{"compound": "Ba2As (barium arsenide)", "space_group": "I4/mmm, no. 139", "system": "(100) surface plane, slab thickness = 4.9 Å", "method": "optB88-vdW", "computed energy band gap [eV]": 0.00}
{"compound": "(110)-oriented intermetallic RuNi4Ga5 surface", "space_group": "P4/mmm, no. 123", "system": "slab thickness = 6.2 Å", "method": "HSE06", "computed energy band gap [eV]": 0.00}
{"compound": "FrInO2 (francium indium oxide)", "space_group": "I-42d, no. 122", "system": "(110) surface plane, slab thickness = 20.2 Å", "method": "HISS", "computed energy band gap [eV]": 3.51}
{"compound": "InRhF6 (indium rhodium fluoride)", "space_group": "C2/m, no. 12", "system": "2D form, 3-layer stack", "method": "r2SCAN+D3(BJ)", "computed energy band gap [eV]": 2.08}
{"compound": "AgGaTe2", "space_group": "P21/c", "method": "HSE06", "computed energy band gap [eV]": 1.30, "measured": "AgGaTe2 (chalcopyrite, I-42d): band gap 1.32 eV (298 K, direct)"}
{"compound": "hafnium(IV) selenide", "space_group": "Pca2_1, no. 29", "method": "LAK", "computed energy band gap [eV]": 1.33, "measured": "HfSe2 (1T octahedral layered, P-3m1): band gap 1.13 eV"}
{"compound": "(110)-oriented intermetallic Mn2NiAl3 surface", "space_group": "P4/mmm, no. 123", "system": "slab thickness = 7.8 Å", "method": "HISS", "computed energy band gap [eV]": 0.00}
{"compound": "SrYSe2F", "space_group": "P4/nmm", "method": "HSE06", "computed energy band gap [eV]": 0.78}
{"compound": "Zr2BiO2 (zirconium bismuth oxide)", "space_group": "I4/mmm, no. 139", "system": "(101) surface plane, slab thickness = 3.5 Å", "method": "HSE06", "computed energy band gap [eV]": 0.00}
{"compound": "Pb3CaO2Po2", "space_group": "Imma, no. 74", "method": "r2SCAN", "computed energy band gap [eV]": 1.24}
{"compound": "cadmium monoxide", "system": "(10-10) surface slab, around 13 Å in thickness", "method": "HSEsol", "computed energy band gap [eV]": 1.19}
{"compound": "HfRh3Ge2 (hafnium rhodium germanide)", "space_group": "P6_3/mmc, no. 194", "system": "(10-10) surface plane, slab thickness = 3.7 Å", "method": "HSE06", "computed energy band gap [eV]": 0.00}
{"compound": "intermetallic Hf3Co2Au3", "space_group": "P-62m, no. 189", "method": "PBEsol", "computed energy band gap [eV]": 0.00}
{"compound": "YAu2Ga2", "space_group": "P4/nmm", "system": "(100) surface, 8.5 Å film", "method": "HSE06", "computed energy band gap [eV]": 0.00}
{"compound": "(11-20)-oriented intermetallic SrMgCu2Zn2 surface", "space_group": "P-3m1, no. 164", "system": "slab thickness = 8.6 Å", "method": "TM", "computed energy band gap [eV]": 0.00}
{"compound": "Te3As4", "space_group": "C2/m, no. 12", "method": "HSE06+D3(BJ)", "computed energy band gap [eV]": 0.00}
{"compound": "(10-10)-oriented ordered PbS0.5Se0.25Te0.25 surface", "space_group": "R-3m, no. 166", "system": "slab thickness = 5.0 Å", "method": "PBEsol", "computed energy band gap [eV]": 0.78}
{"compound": "intermetallic Hf2Au3Cu", "system": "(110) surface slab, approximately 7 Å thick, with Pd on the outermost Au sites", "method": "HSE06", "computed energy band gap [eV]": 0.00}
{"compound": "(010)-oriented double perovskite YSr2SbO6 surface", "system": "slab thickness = 8.8 Å", "method": "HISS+SOC", "computed energy band gap [eV]": 4.60}
{"compound": "intermetallic CaAu2GaAl", "system": "(100) surface slab, around 8 Å in thickness", "method": "PBEsol", "computed energy band gap [eV]": 0.00}
{"compound": "Zr2Mo3Ge4 (zirconium molybdenum germanide)", "space_group": "P2_1/c, no. 14", "system": "(010) surface plane, slab thickness = 10.2 Å", "method": "HSEsol", "computed energy band gap [eV]": 0.00}
{"compound": "BaIr8P4 (barium iridium phosphide)", "space_group": "I4/m, no. 87", "system": "(110) surface plane, slab thickness = 7.3 Å", "method": "HSEsol", "computed energy band gap [eV]": 0.00}
{"compound": "(100)-oriented caesium ozonide surface", "space_group": "P2_1/c, no. 14", "system": "slab thickness = 11.6 Å", "method": "HSE06", "remark": "doubtful: the cells may differ in a second way, such as a distortion that only some of them made, so their differences needn't come from the stated change", "computed energy band gap [eV]": 0.57}
{"compound": "MgPSe3", "space_group": "R-3, no. 148", "method": "rVV10", "computed energy band gap [eV]": 1.91}